Computed values

HfTiRh2As2 [P-4m2]
functional: PBEsol
computed band gap: 0.88 eV

WPtCd [P4/nmm]
functional: PBEsol
min. optical phonon freq. at Γ (imag. as negative): 29.54 cm^-1

Y3PdAg2 [P4/mmm]
functional: rev-vdW-DF2
electronic DOS in a window of about ±0.2 eV centered on the Fermi energy: 0.730 states/eV per atom

wurtzite beryllium oxide, uniaxially strained by -1.5% along [0001]
functional: PBEsol
mean atomic volume: 6.8 Å³/atom
measured: unstrained BeO (P63mc): volume = 6.90 Å³/atom (diffraction)

Mg2CdZnS4 [P-42m]
functional: r2SCAN+D3(BJ)-ATM
min. optical phonon freq. at Γ (imag. as negative): 69.66 cm^-1
one-third of the trace of the high-frequency dielectric tensor: 4.544
polarization-averaged long-wavelength refractive index: 2.132
birefringence Δn (ne − no): -0.028

L10 AuCu [P4/mmm], +2% uniaxial strain along [100]
functional: rMS-RPBEl
mean atomic volume: 14.4 Å³/atom
measured: unstrained AuCu (P4/mmm): volume = 14.39 Å³/atom (diffraction)

Hf4PtPd [P4/mmm], uniaxially strained by -2.4% along [001]
functional: HSE06
electronic DOS in a window of about ±0.2 eV centered on the Fermi energy: 0.438 states/eV per atom
strain energy: 2.972 meV per atom
σ_uniaxial (tensile > 0): -2.004 GPa

Y2Sc3AgSe8 [R3m]
functional: PBEsol
θD from the mean sound velocity: 186.8 K

Zr3ZnAl2 [P4/mmm]
functional: r2SCAN
ρλ along the c-axis: 22.10 10⁻¹⁶ Ω m²

ZnSe2C2O6F6 [R-3]
functional: HSE06+D3(BJ)
K0: 13 GPa

Rb2InSbTe4 [P2/m]
functional: PBEsol
E_f: -0.54 eV atom⁻¹

Hf4ZrTiSn2 [I4/mmm]
functional: GAM
mean atomic volume: 21.3 Å³/atom

HfZr2TiO8 [Cmmm]
functional: r2SCAN
mean atomic volume: 12.1 Å³/atom

HfZrO4 (HZO) [Pmmn], [010]–[100] shear strain: +0.75%
functional: HSEsol
computed band gap: 5.81 eV

chalcopyrite lithium indium telluride [I-42d]
functional: PBEsol
ω_max(Γ) of the simulation cell: 328.6 cm^-1

Mg5SSeTe3 [R3m], uniaxially strained by +0.8% along [0001]
functional: r2SCAN
min. optical phonon freq. at Γ (imag. as negative): 29.52 cm^-1
one-third of the trace of the high-frequency dielectric tensor: 4.667
polarization-averaged long-wavelength refractive index: 2.160
birefringence Δn (ne − no): -0.007